Computed values

Compound & Symmetry & System & Theory & Remark & Result & expt. \\
\hline
LiCaN & Pnma & - & HSE06 & - & theoretical direct gap E$_g$^dir 2.44 eV & - \\
CrBr3 & C2/m & - & r2SCAN+rVV10 & the magnetic order is undecided & total magnetic moment per atom 0.75 μB/atom & CrBr3 (phase not stated): saturation moment per atom 0.75 μB (ground state) \\
Pb2GeO4 & P42/mbc & - & G0W0@r2SCAN (with r2SCAN's spin-orbit coupling added) & - & theoretical lowest direct energy gap at the G0W0 level including spin–orbit interaction 3.36 eV; smallest vertical gap minus band gap by single-shot GW including spin-orbit effects 0.03 eV & - \\
Ti$_5$AlPb$_2$ & I4/mcm, #140 & - & r²SCAN & - & formation energy from the elements -0.24 eV per atom & - \\
Mg5TeSe4 & I-4 & - & HSE06 & - & theoretical energy gap 3.42 eV & - \\
TbHf$_2$Co$_9$ (10$\bar{1}$1) surface & R$\bar{3}$m, #166 & - & r²SCAN & - & surface energy 2.28 J/m² & - \\
CuCdGaS$_3$ & P$\bar{4}$, #81 & - & r²SCAN & - & incompressibility 75 GPa & - \\
Ti$_5$Te$_4$ & I4/m, #87 & - & r²SCAN & - & crystallographic density D$_x$ 5.97 g/cc; energy relative to competing phases -83 meV per atom; cohesive energy (E$_{coh}$) 4.40 eV per atom; Fermi-level density of states 0.52 per eV per atom & - \\
Zn(NO$_3$)$_2$ (111) surface & Pa$\bar{3}$, #205 & - & r²SCAN & - & VBM depth below vacuum 8.14 eV & - \\
Sr$_2$GeO$_4$ & P2$_1$/c, #14 & - & r²SCAN & - & formation energy from the elements -2.75 eV per atom & - \\
rhombohedral LiNbO$_3$ & R3c, #161 & - & r²SCAN & - & theoretical direct gap E$_g$^dir 4.07 eV & smallest direct gap 4.12 eV (optical absorption) \\
MgB2O4 & Pbcn & (001) surface & r²SCAN & - & surface energy 0.65 J/m² & - \\
MgAu2Ga & P63/mmc & - & RPBE & +1.16 eV and +1.30 eV on other faces & ΔE_N (RPBE) 0.67 eV & - \\
FeSi-type RuSi & P213 & interstitial H & r2SCAN, against HSE06's band edges & - & ΔE$_{form}$(H_i, q = +1) at the VBM 1.11 eV & - \\
Sc$_2$Ti$_2$O$_7$ & C2/m, #12 & - & r2SCANh & - & theoretical direct gap E$_g$^dir 5.31 eV; crystallographic density D$_x$ 3.46 g/cc; energy relative to competing phases 10 meV per atom & - \\
BaY$_2$NiO$_5$ & Immm, #71 & - & r²SCAN & - & equilibrium morphology flatness 1.02; weighted surface energy of the Wulff shape 1.15 J/m²; formation energy ΔE$_f$ for a 5 nm crystallite -2.929 eV per atom & - \\
AgCd2InS4 & Pmn21 & - & r2SCAN, of the electrons alone, at long wavelengths & - & refr. index 2.417; birefringence Δn 0.022 & - \\
ErVO$_4$ & I4$_1$/a, #88 & - & r2SCAN+rVV10 & - & self-trapped hole level depth 0.98 eV; E$_{ST}$(h⁺) 0.251 eV & - \\
HoH$_2$Cl & R$\bar{3}$m, #166 & - & derived from HSE06, and from the study of doping limits (r2SCAN+rVV10, against HSE06's band edges) & - & energy difference between the n-type and p-type doping limits 1.81 eV & - \\
Sr$_4$Te$_3$ & R$\bar{3}$m, #166 & - & vdW-DF3-opt2 & - & crystallographic density D$_x$ 4.35 g/cc; energy relative to competing phases 60 meV per atom; Fermi-level density of states 0.24 per eV per atom & - \\
MnFe$_2$Co$_3$ (110) surface & P4/mmm, #123 & slab: large & r²SCAN & - & r2SCAN-calculated nitrogen adsorption energy ΔE_N -1.29 eV; r2SCAN-calculated oxygen adsorption energy ΔE_O -1.11 eV; E$_{ads}$(N) − E$_{ads}$(O) (r2SCAN) -0.18 eV & - \\
ErMn2Si2 & I4/mmm & - & r²SCAN & 4f moments left out & total magnetic moment per atom 0.00 μB/atom & - \\
Li$_3$HoP$_2$ & P$\bar{3}$m1, #164 & - & r²SCAN & - & incompressibility 67 GPa & - \\
Co$_3$Al$_3$Si$_4$ (211) surface & Im$\bar{3}$m, #229 & no spin & r²SCAN & - & surface energy 1.75 J/m² & - \\
BiIn$_4$Te$_3$ (105) surface & I4/mmm, #139 & - & r2SCAN+rVV10 & - & surface energy 0.51 J/m² & - \\
Ruddlesden-Popper Ba$_2$SnO$_4$ & - & - & G0W0@r2SCAN & - & theoretical G₀W₀ quasiparticle band gap 4.80 eV & - \\
monoclinic Pr$_2$Ti$_2$O$_7$ & - & - & HSE06 & 4f levels left out & theoretical direct gap E$_g$^dir 4.60 eV & - \\
Hf$_5$NiSn$_3$ (0001) surface & P6$_3$/mcm, #193 & no spin & LDA & - & work function 3.85 eV & - \\
monoclinic Pt$_3$Si (20$\bar{1}$) surface & - & - & r²SCAN & - & surface energy 1.60 J/m² & - \\
Pr$_3$Re$_2$O$_9$ (113) surface & P$\bar{1}$, #2 & - & r²SCAN & - & work function 4.44 eV & - \\
Mg$_3$Hg$_{12}$TiS$_{16}$ (112) surface & I$\bar{4}$3m, #217 & - & r2SCAN+rVV10 & perhaps lowered by a distortion & surface energy 0.42 J/m² & - \\
LiCu$_2$PS$_4$ & I$\bar{4}$2m, #121 & - & r²SCAN & - & volume per atom 17.8 Å3/atom & - \\